Calculated properties

| Crystal | Space group | System | Functional | Remark | Mean atomic volume [Å^3/atom] | expt. |
|---|---|---|---|---|---|---|
| Cd₂Hg₂Se₂STe | Pm | - | PET-MAD-S 1.6 (machine-learned potential) | - | 30 | - |
| BaAuPb3 | I4mm | - | PET-OMat-S (machine-learned potential) | doubtful: it relaxed to a cell whose proportions differ from the given one's by over 8% | 33 | - |
| ZnAl2SnN4 | I-4 | - | PET-OMAD-S (machine-learned potential) | - | 12 | - |
| TaNb₃C₂N₂ | P3m1 | - | optB86b-vdW | - | 11 | - |
| Li₂Ba₂ZrS₅ | C2/m | - | r²SCAN | - | 23 | - |
| ScTi₂Al₄ | I4/mmm | - | HSE06 | - | 17 | - |
| Sr₂GeO₄ | I4/mmm | - | PBEsol | - | 13 | - |
| CaCN₂ | R3̄m | - | vdW-DF3-opt1 | - | 14 | volume 14.54 Å³/atom (diffraction) |
| GaAl2As2P | Cm | - | rev-vdW-DF2 | - | 22 | - |
| In₄PAs₂Sb | I4̄2m | - | PET-OMat-S (machine-learned potential) | - | 30 | - |
| Ta₂Ti₂GeSi | P4mm | - | AM05 | - | 15 | - |
| Al₄NAs₃ | Amm2 | (010) biaxial strain, ε = +2% | r2SCAN-L | - | 20 | - |
| Ir₃Zn | P4/mmm | - | r²SCAN | - | 14 | - |
| SiGe | P4322 | +2.4% uniaxial strain along [001] | Tersoff (force field) | - | 21 | - |
| BaMgPH | P6₃mc | (0001) biaxial strain, ε = -1% | PBEsol | - | 22 | - |
| Hf2SnS4Se2 | P-3m1 | - | rVV10 | - | 24 | - |
| Ba₄SiGeS₄Se₄ | Pm | -0.75% strain applied along the [010] axis | r2SCAN+D3(BJ)-ATM | - | 29 | - |
| CdO | R3m | - | r²SCAN | - | 17 | CdO (Fm-3m): volume 12.94 Å³/atom (diffraction) |
| LiAuTe | F4̄3m | - | r²SCAN | - | 22 | - |
| CaGa₂Si₂ | P6₃/mmc | - | LDA | - | 20 | - |
| K2SiCl6 | Fm-3m | - | MS2 | - | 25 | - |
| Rb2AuBr3Cl | Amm2 | - | r²SCAN | - | 37 | - |
| MoAgNi₂ | I4/mmm | - | PBEsol | - | 13 | - |
| CaIrO3-type MgSiO₃ | - | - | PET-OMat-S+D3(BJ) (machine-learned potential) | - | 8 | MgSiO3 (Pbca): volume 10.39 Å³/atom (diffraction) |
| AlSiO₃ | P3̄1m | - | HSE06 | - | 11 | - |
| Ag₂AuZn₃ | R3̄m | - | LDA | - | 15 | - |
| ScAlN₂ | P3m1 | (0001) biaxial strain, ε = -0.8% | MS0 | - | 12 | - |
| BaIn2 | Imma | +1.5% biaxial strain in the (001) plane | PBEsol | - | 32 | - |
| MnFeInGa | Pmmm | -3% biaxial strain in the (010) plane | PBEsol | doubtful: it relaxed to a cell whose proportions differ from the given one's by over 8% | 14 | - |
| HfMnGa | I4mm | - | PBEsol | - | 15 | - |
| chalcopyrite MgSiSb₂ | - | - | AM05 | - | 30 | - |
| LiFeZrSnO6 | R3 | - | PBEsol | not the ground state | 11 | - |